Computed values

Crystal	Space group	Functional	Remark	Total magnetic moment per atom [μB per atom]	observed
ordered LiC6I0.5Cl0.5	No. 143	r2SCAN+rVV10	-	0.00	-
Ba2MnTeO6	Fm-3m	DFT-r2SCAN	-	0.00	-
Li2CuN	P6/mmm	r2SCAN+rVV10	-	0.00	-
RbCr(SO4)2	P-3	r2SCAN+U	the magnetic order is undecided	0.25	saturation moment per atom = 0.25 μB (powder, 1.8 K, magnetisation against field)
CsNiO2	No. 122	PBE+U	-	0.00	-
Cs2ZnCoO4	No. 82	DFT-r2SCAN	-	0.00	-
MgF2·5H2O	No. 60	r2SCAN+D3	-	0.00	-
Lu2Rh3Sn	P63/mmc	DFT-r2SCAN	-	0.00	-
FrAg3S2	No. 164	HSEsol	-	0.00	-
Ba3Au	No. 167	DFT-r2SCAN	-	0.00	-
N3SO2F	Cc	r2SCAN+D4	-	0.00	-
Rb13Fe4O17	P1	r2SCAN+U	the magnetic order is undecided	0.15	-
orthorhombic calcium titanate	No. 62	DFT-PBE	-	0.00	-
lithium tetrafluoroborate (LiBF4)	No. 22	DFT-r2SCAN	-	0.00	-
barium nickelate (BaNiO3)	No. 221	r2SCAN+U	-	0.00	-
Rb2CrTe2	No. 72	DFT-r2SCAN	-	0.80	-
Ca2Ir6Pt3B6	No. 21	DFT-r2SCAN	-	0.00	-
Cs2Pb2O3	No. 166	r2SCAN+rVV10	-	0.00	-
Au2CrO4	No. 88	DFT-PBE	-	0.00	-
Ra3Sm4O9	R32	DFT-r2SCAN	4f moments left out	0.00	-
dihydroxyaluminum sodium carbonate (NaAl(CO3)(OH)2)	No. 74	DFT-HSE06	-	0.00	-
Cr2B5	No. 187	DFT-PBE	-	0.00	-
LiMn2AsTe	P4/nmm	r2SCAN+rVV10	-	0.00	-
Ba4PbBi2O10	No. 139	DFT-r2SCAN	-	0.00	-